Simulation summary

When TiWCo9Cu in R3m (-0.75% uniaxial strain along [1-100]) is calculated with r2SCAN (remark: doubtful), the average volume per atom is 11.3 A^3/atom.

We ran r2SCAN on MnIr2Ge in Fm-3m and found that its average volume per atom is 14.1 A^3/atom.

We ran CHGNet 0.3.0 (machine-learned potential) on Ba2UNiO6 in Fm-3m and found that its average volume per atom is 14.9 A^3/atom.

When BeZn3Se4 in I-42m is calculated with HSE06, the average volume per atom is 21.4 A^3/atom.

When ordered YSc0.5Ga0.5N2 in Pmmm is calculated with PBEsol, the average volume per atom is 12.6 A^3/atom.

We ran PBEsol on trinickel carbide in P6322 (+0.75% biaxial strain in the (10-10) plane) and found that its average volume per atom is 9.5 A^3/atom.

When Nb3Au2 in I4/mmm is calculated with PBEsol, the average volume per atom is 17.2 A^3/atom. Experiment gives it a volume of 17.34 Å³/atom (diffraction).

When YScGa2N4 in I-4m2 is calculated with HSE06, the average volume per atom is 11.4 A^3/atom.

We ran PET-OMAD-S (machine-learned potential) on GeAs2S2Te2 in Pmm2 (at 0.5 GPa) and found that its average volume per atom is 23.9 A^3/atom.

When Ta4CoCu3Al4 in Amm2 (at 20 GPa) is calculated with EAM (force field), the average volume per atom is 13.4 A^3/atom.

We ran MACE-MPA-0 (machine-learned potential) on Ba2PtNiSb2 in P-6m2 and found that its average volume per atom is 29.4 A^3/atom.

We ran PBEsol on ordered AgCNSe0.5S0.5 in Pm and found that its average volume per atom is 23.0 A^3/atom.

When ordered Ta0.75Nb0.25N in Imm2 is calculated with r2SCAN, the average volume per atom is 10.8 A^3/atom.

We ran HSE06+D3 on dibromogermane in C2/c and found that its average volume per atom is 25.0 A^3/atom.

When C6H4BrNO in P21/c (at 2 GPa) is calculated with r2SCAN+D3(BJ)-ATM, the average volume per atom is 10.5 A^3/atom. Measurements on C6H4BrNO (P21/c) at ambient pressure find a volume of 12.52 Å³/atom (290 K, diffraction).

When PbScAuSe3 in P21/m is calculated with r2SCAN, the average volume per atom is 24.2 A^3/atom.

We ran r2SCAN on ordered Hg0.6Zn0.4Se0.2Te0.1S0.7 in Pm and found that its average volume per atom is 24.9 A^3/atom.

When Hf2ZrVN4 in Pmmm (at 6 GPa) is calculated with r2SCAN, the average volume per atom is 11.0 A^3/atom.

We ran SOGGA11 on Ca5Bi2O2 in P4/mmm (+1.2% biaxial strain in the (001) plane) and found that its average volume per atom is 26.2 A^3/atom.

When ZrTiMoN3 in I4mm is calculated with MACE-MPA-0 (machine-learned potential), the average volume per atom is 10.9 A^3/atom.

We ran PET-OMAD-S (machine-learned potential) on Ta9Cu in Cmmm (at 1.5 GPa) and found that its average volume per atom is 17.0 A^3/atom.

When YScTe4 in C2 is calculated with PBEsol, the average volume per atom is 27.4 A^3/atom.

We ran PET-OMat-S (machine-learned potential) on RuNi2Pt2Pd in P4/mmm (+1% biaxial strain in the (001) plane) and found that its average volume per atom is 13.8 A^3/atom.

When Ba2SO in Pmma (P2/m order with 50% unlike pairs) is calculated with HSE06, the average volume per atom is 26.0 A^3/atom.